| compound | space group | case | functional | remark | result | experiment |
|---|---|---|---|---|---|---|
| Mg3ZnO4 | Pm-3m | start: r²SCAN | G₀W₀@r²SCAN | - | least direct gap by G0W0 from r2SCAN 6.38 eV; excess of the least direct gap over the band gap by G0W0 from r2SCAN 1.27 eV | - |
| Tl2CdBr8 | C2/m | start: r²SCAN | G₀W₀@r²SCAN | - | least direct gap by G0W0 from r2SCAN 2.75 eV; excess of the least direct gap over the band gap by G0W0 from r2SCAN 0.05 eV | - |
| praseodymium lutetium selenide (PrLuSe3) | #63 | start: r²SCAN | G₀W₀@r²SCAN | 4f levels left out | least direct gap by G0W0 from r2SCAN 2.05 eV; excess of the least direct gap over the band gap by G0W0 from r2SCAN 0.48 eV | - |
| potassium samarium fluoride (K2SmF5) | #62 | - | G₀W₀@r²SCAN | 4f levels left out | least direct gap by G0W0 from r2SCAN 11.28 eV; excess of the least direct gap over the band gap by G0W0 from r2SCAN 0.00 eV | - |
| GaNb3O9 | Pmc21 | start: r²SCAN | G₀W₀@r²SCAN | - | least direct gap by G0W0 from r2SCAN 4.35 eV; excess of the least direct gap over the band gap by G0W0 from r2SCAN 0.03 eV | - |
| β-OsP4 | #2 | start: r²SCAN | G₀W₀@r²SCAN | - | least direct gap by G0W0 from r2SCAN 2.00 eV; excess of the least direct gap over the band gap by G0W0 from r2SCAN 0.17 eV | band gap = 0.6 eV (h, triclinic, powder, 450 to 500 K, thermal gap, twice the resistivity activation energy, resistivity vs temperature) |
| magnesium molybdenum oxide (MgMo2O7) | #14 | start: r²SCAN | G₀W₀@r²SCAN | - | least direct gap by G0W0 from r2SCAN 6.38 eV; excess of the least direct gap over the band gap by G0W0 from r2SCAN 0.00 eV | - |
| O7SiV2 | #205 | start: r²SCAN | G₀W₀@r²SCAN | - | least direct gap by G0W0 from r2SCAN 4.60 eV; excess of the least direct gap over the band gap by G0W0 from r2SCAN 0.00 eV | - |
| yttrium copper telluride (YCuTe2) | #10 | start: r²SCAN | G₀W₀@r²SCAN | - | least direct gap by G0W0 from r2SCAN 1.40 eV | - |
| Ga2Te3 | Cc | start: r²SCAN | G₀W₀@r²SCAN | - | least direct gap by G0W0 from r2SCAN 1.80 eV; excess of the least direct gap over the band gap by G0W0 from r2SCAN 0.20 eV | - |
| Bi3O7Sb | #2 | start: r²SCAN | G₀W₀@r²SCAN | - | least direct gap by G0W0 from r2SCAN 4.11 eV; excess of the least direct gap over the band gap by G0W0 from r2SCAN 0.12 eV | band gap = 2.71 eV (powder, UV-vis diffuse reflectance) |
| HfSe2 | P-3m1 | start: r²SCAN | G₀W₀@r²SCAN | - | least direct gap by G0W0 from r2SCAN 2.33 eV; excess of the least direct gap over the band gap by G0W0 from r2SCAN 1.18 eV | smallest direct gap = 2.02 eV (1T, reflectivity) |